Simulation summary

compound	symmetry	case	theory	result	observed
InGaAl3P5	R3m	-	AM05	calculated min. direct gap 1.277 eV	-
MgCdTe2	R3m	uniaxial strain ε = -1% along [0001]	DFT-r2SCAN	calculated min. direct gap 1.850 eV	-
TaGaSeCl4	C2	-	LMBJ	calculated min. direct gap 2.318 eV	-
Al6N5P	P31m	-1.2% biaxial strain in the (0001) plane	DFT-HSE06	calculated min. direct gap 4.494 eV	-
NaCuHgGeSSe3	P1	-	DFT-r2SCAN	calculated min. direct gap 0.302 eV	-
rhombohedral InSe	-	uniaxial strain ε = -3% along [1-100]	DFT-r2SCAN	calculated min. direct gap 1.079 eV	unstrained InSe (rhombohedral, R3m): smallest direct gap 1.35 eV
AlBAs2	R3m	uniaxial strain ε = -1% along [1-100]	DFT-HSE06	calculated min. direct gap 1.391 eV; energy relative to the unstrained structure 0.947 meV/atom; tension-positive uniaxial stress -1.659 GPa	-
CdZnGeSe4	I-4	uniaxial strain ε = -1.2% along [100]	TASK	calculated min. direct gap 2.006 eV	-
CaMg2Se3	Immm	same cell size and shape as CaMg2S3	DFT-HSE06	calculated min. direct gap 3.803 eV	-
YScO4	Cm	-1% (010) biaxial strain	DFT (LDA)	calculated min. direct gap 3.553 eV	-
ZrGeO4	Cmmm	uniaxial strain ε = -0.75% along [100]	DD-r2SCANH	calculated min. direct gap 3.812 eV	-
AlSiS	R-3m	-	TASK	calculated min. direct gap 2.897 eV	-
In3Al2AsSb4	R3m	-0.5% biaxial strain in the (0001) plane	B1WC	calculated min. direct gap 0.365 eV	-
CuCd2InSe4	Cm	-1% (010) biaxial strain	DFT-HSE06	calculated min. direct gap 0.760 eV	unstrained CuCd2InSe4 (alloy, F-43m): band gap 1.05 eV
CdZn3Se4	R3m	+2.4% (11-20) biaxial strain	evGW0@r2SCAN	calculated min. direct gap 1.810 eV	CdZn3Se4 (alloy, F-43m): band gap 2.46 eV (film, 15 K, photoluminescence)
RbY2TlSe4	P-6m2	-	revPBE0	calculated min. direct gap 4.060 eV	-
Sr2BN2Cl	R-3m	on the lattice of Sr2BN2Br	DFT-HSE06	calculated min. direct gap 3.775 eV	-
InGaBAs3	Cm	-	DFT-HSE06	calculated min. direct gap 0.971 eV; hole conductivity effective mass (directional harmonic mean) 0.136 m_e	-
W3MoS2Se6	P3m1	+1.5% biaxial strain in the (0001) plane	SCAN	calculated min. direct gap 0.548 eV	-
Ce2N2S	P-3m1	-	PBEsol+SOC	calculated min. direct gap 1.055 eV	-
GaAl2BN4	Pm	-	DD-r2SCANH	calculated min. direct gap 4.964 eV	-
Ca2OTe	P4/nmm	-	GLLB-SC	calculated min. direct gap 3.897 eV	-
KNaF2	R-3m	-	DD-r2SCANH	calculated min. direct gap 10.13 eV	-
chalcopyrite MgSiP2	I-42d	+3% uniaxial strain along [100]	DFT-HSE06	calculated min. direct gap 1.877 eV	unstrained MgSiP2 (chalcopyrite, I-42d): band gap 2.34 eV (UV-vis-NIR transmittance)
TeO3	R-3c	-	DFT (LDA)	calculated min. direct gap 1.693 eV	-
massicot (PbO)	-	+0.5% (100) biaxial strain	HSE12	calculated min. direct gap 3.570 eV	unstrained PbO (P4/nmm): smallest direct gap 2.84 eV (300 K, optical absorption)
3C-SiC	F-43m	+1% biaxial strain in the (111) plane	CAM-B3LYP	calculated min. direct gap 9.040 eV; energy relative to the unstrained structure 3.829 meV/atom; mean biaxial stress (tension positive) 6.120 GPa	unstrained SiC (cubic, F-43m): smallest direct gap 6.0 eV (300 K)
NaAuH2	R-3m	-	r2SCAN+D3(BJ)	calculated min. direct gap 2.122 eV	-
Cs4BeAs2	R-3m	-	GAM	calculated min. direct gap 0.894 eV	-
Cs2PdSe2	Immm	-	DD-r2SCANH	calculated min. direct gap 2.548 eV	-
Cd2Hg2ZnSe5	R3m	-	HISS	calculated min. direct gap 0.931 eV	-
Ga3AlP3As	Amm2	-	M08-HX	calculated min. direct gap 4.045 eV	-